Computed values

compound & symmetry & system & theory & remark & cell volume per atom [Å3/atom] & expt. \\
\hline
alpha-Ga2O3 & R-3c & -1.5% biaxial strain in the (0001) plane & PET-MAD-S 1.6 (machine-learned potential) & - & 9.5 & unstrained Ga2O3 (C2/m): volume 10.44 Å³/atom (273 K, diffraction) \\
ordered Sc$_{0.25}$Ga$_{0.25}$Al$_{0.5}$N & P-42m & - & PBE & - & 12.0 & - \\
HfSi$_{2}$ & P6$_{4}$22 & - & PBE & - & 16.2 & HfSi2 (Cmcm): volume 16.23 Å³/atom (diffraction) \\
BiAl3O6 & R3 & - & PBE & - & 10.4 & - \\
TaO2F & P42/mmc & +3% biaxial strain in the (001) plane & PBE & - & 16.2 & - \\
Ta$_{3}$Mo$_{5}$ & Pmmm & - & MS2 & - & 16.2 & - \\
Y$_{3}$InN$_{4}$ & C2/m & ordered C2/m structure with 42% unlike-atom pairs & r²SCAN & - & 14.2 & - \\
ordered Sn$_{0.125}$Ge$_{0.875}$ & Pmm2 & - & GFN1-xTB (tight binding) & - & 25.2 & - \\
PbSi2Ge3 & I-4m2 & - & PBE & - & 25.2 & - \\
WNbSe$_{2}$Te$_{2}$ & P3m1 & - & optB88-vdW & - & 25.1 & - \\
CdTe & P6$_{4}$22 & under uniaxial strain of -2% in the [0001] direction & PET-MAD-S 1.6 (machine-learned potential) & - & 31.3 & unstrained CdTe (F-43m): volume 34.01 Å³/atom (diffraction) \\
ordered Sc$_{0.5}$Ga$_{0.5}$N & P-4m2 & under uniaxial strain of +4.5% in the [100] direction & PBEsol & - & 13.0 & - \\
ordered In$_{0.5}$Ga$_{0.5}$P$_{0.5}$Sb$_{0.5}$ & P3m1 & external pressure of 1.5 GPa & PBEsol & - & 26.2 & - \\
Ru$_{2}$Si & Pnma & +1% isotropic strain within the (100) plane & r²SCAN & - & 13.1 & - \\
Tl$_{2}$CdTiTe$_{4}$ & I-42m & - & PET-MAD-S 1.6 (machine-learned potential) & - & 32.8 & - \\
Al & I-43d & - & SevenNet-l3i5 (machine-learned potential) & - & 17.8 & Al (Fm-3m): volume 16.41 Å³/atom (diffraction) \\
LiFeF$_{4}$ & I4$_{1}$/amd & external pressure of 5 GPa & SevenNet-0 (machine-learned potential) & not the ground state & 10.8 & - \\
Hf$_{2}$TiS$_{6}$ & Immm & - & MACE-MPA-0 (machine-learned potential) & doubtful: it relaxed to a cell whose proportions differ from the given one's by over 8% & 19.3 & - \\
cubic perovskite BaZrO$_{3}$ & - & initial structure: R3m & PBEsol & - & 14.7 & volume 14.73 Å³/atom (diffraction) \\
HfTi$_{2}$IrSi$_{4}$ & Pm & -1.2% isotropic strain within the (001) plane & MACE-MPA-0 (machine-learned potential) & - & 14.8 & - \\
cubic SrTiO3 & Pm-3m & at 6 GPa & PBEsol & - & 11.5 & SrTiO3 (Pm-3m) at ambient pressure: volume 11.85 Å³/atom (diffraction) \\
Fe$_{2}$CoPd & P4/mmm & - & PET-OMat-S (machine-learned potential) & - & 12.7 & - \\
ordered W$_{0.6}$Mo$_{0.4}$N & Amm2 & - & PBEsol & - & 10.0 & - \\
ordered Mg$_{0.75}$Zn$_{0.25}$S & R-3m & external pressure of 6 GPa & PBEsol & - & 15.9 & - \\
Fe$_{2}$Co$_{2}$PdNi$_{3}$ & Pmm2 & +1% isotropic strain within the (001) plane & EAM (force field) & - & 11.8 & - \\
rutile NbO2 & P42/mnm & - & RPBE & - & 12.2 & NbO2 (I41/a): volume 11.59 Å³/atom (diffraction) \\
AuAg & Pm-3m & - & PET-OMat-S (machine-learned potential) & - & 18.0 & - \\
ordered Cd$_{0.5}$Zn$_{0.5}$Sc$_{2}$O$_{4}$ & F-43m & - & RPBE & - & 13.2 & - \\
MoSSe & P-6m2 & +1.6% biaxial strain in the (0001) plane & GFN1-xTB (tight binding) & doubtful: it relaxed to a cell whose proportions differ from the given one's by over 8% & 19.5 & - \\
L21 LuAu$_{2}$In & - & -1.5% isotropic strain within the (001) plane & SevenNet-l3i5 (machine-learned potential) & - & 20.6 & unstrained LuAu2In (Fm-3m): volume 19.84 Å³/atom (diffraction) \\
EuCo$_{8}$P$_{5}$ & Pmmn & - & PBE+U & - & 12.3 & - \\
NaCl-type CuO & - & external pressure of 4 GPa & r²SCAN & - & 9.0 & CuO (C2/c) at ambient pressure: volume 10.11 Å³/atom (diffraction) \\